First-principles data

GeSi5N8 in Pm, monoclinic, +0.8% isotropic strain within the (010) plane by GFN1-xTB (tight binding) => harmonic mean of the directional hole effective masses 1.882 mₑ, total energy per atom referenced to zero strain 1.769 meV/atom, avg. in-plane stress (+ = tension) 3.028 GPa
Sc2CS in P3m1, trigonal, -2.25% isotropic strain within the (0001) plane by PET-OMat-S (machine-learned potential) => total energy per atom referenced to zero strain 7.128 meV/atom, avg. in-plane stress (+ = tension) -2.587 GPa
GeSe, 2D sheet, isotropic in-plane strain of +1.5% by GGA-PBE => calculated E_g^dir 1.228 eV
RuZrN2 in P-6m2 by GGA-PBEsol => calculated E_gap 0.00 eV
Mg2GeCuO4 in R3m, rhombohedral by GGA-PBE => enthalpy of formation -1.54 eV per atom
SnSeO4 in Pnma by GGA-PBEsol => ρ 4.677 g/cm3, mean distance to the closest neighbouring atom 1.757 Å, a-axis lattice constant 8.893 Å, lattice constant b 5.694 Å, c lattice constant 7.339 Å, average distance from the Se site to its 4 nearest neighbors 1.663 Å
CuAl3 in Pm-3m by GGA-PBEsol => density of states N(E) averaged over approximately E_F ± 0.2 eV 0.352 states/eV per atom, G_H 39.45 GPa, polycrystalline Young's modulus (Hill) 104.6 GPa, relative energy vs. the P-3m1 polymorph -9.08 meV/atom, Voigt-Reuss-Hill Poisson ratio ν_VRH 0.326, polycrystalline longitudinal elastic wave velocity v_l 6.133 km/s
Sr2GaTaO6 in I4/m, tetragonal, +1% isotropic strain within the (001) plane by PET-OMat-S+D3(BJ) (machine-learned potential) => cell volume per atom 12.6 Å³/atom; vs experiment: unstrained Sr2GaTaO6 (I4/m): volume = 12.27 Å³/atom (298 K, diffraction)
Sb2STe2 in R3m, rhombohedral, under 6 GPa pressure by HSEsol => calculated E_g^dir 0.166 eV
ZnCdNi4O8 in F-43m, cubic by GGA-PBEsol => net magnetization 0.28 μB/atom
W3TaSi5 in Cm, monoclinic by r²SCAN => cell volume per atom 14.5 Å³/atom
TiS2, sheet by LDA => average in-plane Young's modulus of the sheet 83.07 N/m
Ge2SSe in R-3m, rhombohedral by GGA-PBEsol => G_H 50.97 GPa, polycrystalline Young's modulus (Hill) 122.6 GPa, c11 132.7 GPa, c12 28.10 GPa, c13 45.90 GPa, c33 113.2 GPa
Ta3WO8 in Cmmm by r²SCAN => cell volume per atom 11.6 Å³/atom
YBiTe3 in R3m by HSE06@PBE => calculated E_g^dir 1.225 eV
K2TaNbO6 in P4/mmm, -1% biaxial strain in the (001) plane by GGA-PBE => cell volume per atom 12.8 Å³/atom